MACE-MPA-0 (machine-learned potential) gives monoclinic NbSi₂Zr (space group Pm, no. 6) (remark: without LO-TO splitting) a highest zone-center phonon of 385 cm-1.
PET-OMat-S (machine-learned potential) predicts that rhombohedral Al₂Cu₅Rh (space group R3̄m, no. 166) (remark: without LO-TO splitting) has a highest zone-center phonon of 294 cm-1.
r²SCAN+D3(BJ)-ATM gives trigonal Al₂InP₂Sb (space group P3m1, no. 156) (remark: without LO-TO splitting) a highest zone-center phonon of 432 cm-1.
r²SCAN predicts that orthorhombic Al₅GaSb₆ (space group Pmm2, no. 25) (remark: without LO-TO splitting) has a highest zone-center phonon of 337 cm-1.
PBEsol predicts that BeZn3Te4 (space group P3m1) (+1.8% shear strain between [1-100] and [0001]) (remark: without LO-TO splitting) has a highest zone-center phonon of 461 cm-1.
SevenNet-l3i5 (machine-learned potential) gives a 2D slab of GeS₂ (isotropic in-plane strain of +0.8%) (remark: without LO-TO splitting) a highest zone-center phonon of 407 cm-1.
MACE-MPA-0 (machine-learned potential) predicts that orthorhombic GeO₃Zr (space group Amm2, no. 38) (remark: without LO-TO splitting) has a highest zone-center phonon of 582 cm-1.
MACE-MPA-0+D3(BJ) (machine-learned potential) gives tetradymite-type Sb₂SeTe₂ (space group R3̄m, no. 166) (+2.25% (0001) biaxial strain) (remark: without LO-TO splitting) a highest zone-center phonon of 172 cm-1. In the lab, unstrained Sb2SeTe2 (rhombohedral tetradymite-type, R-3m) shows a highest zone-centre phonon of 168 cm⁻¹ (300 K, polarised micro-Raman).
GFN1-xTB (tight binding) gives 4H-Ge (space group P63/mmc) (+1% biaxial strain in the (0001) plane) (remark: without LO-TO splitting) a highest zone-center phonon of 217 cm-1. Experiment gives unstrained Ge (diamond cubic, Fd-3m) a highest zone-centre phonon of 300.5 cm⁻¹ (300 K, micro-Raman spectroscopy).
r²SCAN gives a 2D slab of I₂La (remark: without LO-TO splitting) a highest zone-center phonon of 131 cm-1.
PW91 gives cubic NZr (space group F4̄3m, no. 216) (remark: without LO-TO splitting) a highest zone-center phonon of 464 cm-1.
PET-OMat-S (machine-learned potential) predicts that rhombohedral BaClPZr (space group R3m, no. 160) (remark: without LO-TO splitting) has a highest zone-center phonon of 321 cm-1.
PET-MAD-S 1.6 (machine-learned potential) gives monoclinic O₆Si₂Sn (space group C2, no. 5) (under uniaxial strain of -1.5% in the [100] direction) (remark: without LO-TO splitting) a highest zone-center phonon of 1067 cm-1.
EAM (force field) predicts that tetragonal Co₆Fe₅NiPt₂ (space group P4mm, no. 99) (remark: without LO-TO splitting) has a highest zone-center phonon of 294 cm-1.
PBE predicts that orthorhombic H₄MgSr (space group Cmc2₁, no. 36) (remark: without LO-TO splitting) has a highest zone-center phonon of 1369 cm-1.
PBEsol gives Be2C (space group Fm-3m) (+1.5% uniaxial strain along [110]) (remark: without LO-TO splitting) a highest zone-center phonon of 711 cm-1.
CHGNet 0.3.0 (machine-learned potential) gives tetragonal O₆Ru₂SrTi (space group P4/mmm, no. 123) (remark: without LO-TO splitting) a highest zone-center phonon of 757 cm-1.
Tersoff (force field) predicts that zinc-blende SiGe (space group F-43m) (+1% biaxial strain in the (001) plane, other dimensions held) (remark: without LO-TO splitting) has a highest zone-center phonon of 438 cm-1. Experimentally, Si0.5Ge0.5 (diamond-type random alloy, Fd-3m) has a highest zone-centre phonon of 490 cm⁻¹ (film, 300 K, Raman scattering).
PBE+D3(BJ) predicts that monoclinic ordered Hf₀.₅Ti₀.₅Cl₄ (space group P2, no. 3) (remark: without LO-TO splitting) has a highest zone-center phonon of 440 cm-1.
PBEsol gives trigonal BN₃ScY (space group P3m1, no. 156) (remark: without LO-TO splitting) a highest zone-center phonon of 703 cm-1.
PBE predicts that orthorhombic Pt₃Ru₅ (space group Pmm2, no. 25) (remark: without LO-TO splitting) has a highest zone-center phonon of 216 cm-1.
Stillinger-Weber (force field) predicts that a sheet of WMoSe4 (+1% biaxial strain in its plane) (remark: without LO-TO splitting) has a highest zone-center phonon of 392 cm-1.
rVV10 predicts that trigonal Mo₂S₅Se₃W₂ (space group P3m1, no. 156) (+1.2% (0001) biaxial strain) (remark: without LO-TO splitting) has a highest zone-center phonon of 413 cm-1.
PET-OMat-S (machine-learned potential) predicts that tetragonal GePdPtSi (space group P4mm, no. 99) (remark: without LO-TO splitting) has a highest zone-center phonon of 309 cm-1.